Calculated properties

PBE0@PBE predicts that a sheet of InGaSe2 (remark: doubtful) has a valence band maximum below the vacuum level of 6.87 eV.
HSE06@PBE predicts that a two-dimensional (2D) nanosheet of Bi2Se2Te (two layers, turned 180°, Se over Se) has a theoretical minimum direct energy gap of 1.707 eV.
DFT-PBE predicts that cadmium thiogallate (CdGa2S4) has a cell volume per atom of 23.5 Å³/atom. In the lab, it shows a volume of 22.37 Å³/atom (diffraction).
DFT-PBE gives NbMo3 [P4/mmm] an E_form of -0.08 eV per atom.
DFT-PBEsol predicts that BaNiPdAs2 [No. 10] (2 + 2 superlattice) has a DOS within ~0.4 eV of EF of 0.653 states/eV per atom.
r2SCANh predicts that CsRbCa2Y2Te6 [No. 12] (2 + 2 superlattice) has a theoretical energy gap of 2.28 eV.
DFT-HSE06 gives a two-dimensional (2D) nanosheet of C (remark: doubtful) a workfunction of 4.29 eV.
MACE-MPA-0 (machine-learned potential) gives MgZnSnSiO6 [R3] (2 + 2 superlattice) an E_form of -2.18 eV per atom.
RPBE gives Hf3Zr3O2 [No. 150] (1 + 1 superlattice) (remark: doubtful: it includes the strain energy of another functional's geometry) an E_form of -1.24 eV per atom.
RPBE predicts that a two-dimensional (2D) nanosheet of PtSSe (remark: doubtful) has a valence band maximum below the vacuum level of 5.52 eV.
vdW-DF-C09 predicts that a sheet of WSeTe (remark: doubtful: it includes the strain energy of another functional's geometry) has an E_form of -0.11 eV per atom.
DFT-PBEsol predicts that MgCdHg4Se6 [C2] (1 + 1 superlattice) has a hole eff. mass (directional harmonic avg.) of 0.603 m_e.
rev-vdW-DF2 gives TiSeS [No. 156] (3 + 3 superlattice) a cell volume per atom of 20.3 Å³/atom.
DFT (LDA) predicts that a sheet of GaSe (two layers, parallel, Se over Ga) has a valence band maximum below the vacuum level of 5.64 eV.
SevenNet-l3i5 (machine-learned potential) gives SnSi2GeO8 [No. 115] (2 + 2 superlattice) an E_form of -2.05 eV per atom.
LDA (VWN) gives a two-dimensional (2D) nanosheet of Al2GeI2 (two layers, parallel, I over Ge) a DOS within ~0.2 eV of EF of 0.219 states/eV per atom.
DFT-PBE gives HfTiSiGe [No. 6] an E_form of -0.70 eV per atom.
rSCAN predicts that InAlAsSb [No. 25] (remark: doubtful: it includes the strain energy of another functional's geometry) has an E_form of -0.34 eV per atom.
DFT-PBEsol predicts that CoNiPtCu3 [P3m1] (2 + 2 superlattice) has a cell volume per atom of 11.9 Å³/atom.
HSE06@PBE gives InAlP2 [No. 115] a theoretical energy gap of 2.29 eV. Experimentally, Al0.5In0.5P (alloy, F-43m) has a smallest direct gap of 2.69 eV (film, 5 K).
DFT-PBE predicts that Cd3ZnS2TeSe [No. 6] (1 + 1 superlattice) has a mean nearest-neighbour (NN) distance of selenium for a coordination number of 4 of 2.633 Å and a mean nearest-neighbour (NN) distance of tellurium for a coordination number of 4 of 2.731 Å.
DFT (LDA) gives CoNi3Al8 [No. 12] a mean nearest-neighbour (NN) distance of aluminum for a coordination number of 4 of 2.416 Å.
PET-OMat-S (machine-learned potential) predicts that FePtB2 [Pmc21] has a bulk modulus B of 209 GPa.
DFT-PBE predicts that FeMoCo3Pt3 [No. 25] (2 + 2 superlattice) has a mean nearest-neighbour (NN) distance of molybdenum for a coordination number of 12 of 2.672 Å.
r2SCAN+D3(BJ)+SOC gives a sheet of PtS2 (two layers, parallel, S over S) a valence band maximum below the vacuum level of 6.37 eV.
PBE+D3(BJ) predicts that Mo2S2TeSe [No. 156] (2 + 2 superlattice) has a mass density of 6.622 g/cm3, a mean nearest-neighbor separation of 2.480 Å, an a-axis lattice constant of 3.264 Å, a length of lattice vector c of 25.15 Å, a mean nearest-neighbour (NN) distance of selenium for a coordination number of 3 of 2.536 Å and a mean nearest-neighbour (NN) distance of tellurium for a coordination number of 3 of 2.706 Å.
PBE+D3(BJ) predicts that Al3PSbAs [No. 25] (1 + 1 superlattice) (remark: doubtful: it includes the strain energy of another functional's geometry) has an E_form of -0.32 eV per atom.
DFT-PBE gives Mg2AuAgZnCd [No. 156] (2 + 2 superlattice) a DOS within ~0.4 eV of EF of 0.273 states/eV per atom.
revPBE+D3(BJ) predicts that a two-dimensional (2D) nanosheet of Bi2S3 (two layers, turned 180°, S over S) has an EA of 5.14 eV.
GW (G0W0@PBE) gives anatase TiO2 a theoretical energy gap of 3.60 eV. Measurements on TiO2 (I41/amd) find a band gap of 3.2 eV (anatase).
PBE+D3(BJ) gives a two-dimensional (2D) nanosheet of MoSSe (two layers, parallel, S over Se) (remark: doubtful) an EA of 3.56 eV.
DFT-PBEsol predicts that Fe2Ni2Co [P4/n] (2 + 2 superlattice) (remark: doubtful: the average over energy may be far from the value at the Fermi level itself, and can even change the other way) has a DOS within ~0.4 eV of EF of 1.165 states/eV per atom and a spin polarization ratio near the Fermi energy of -55.03 %.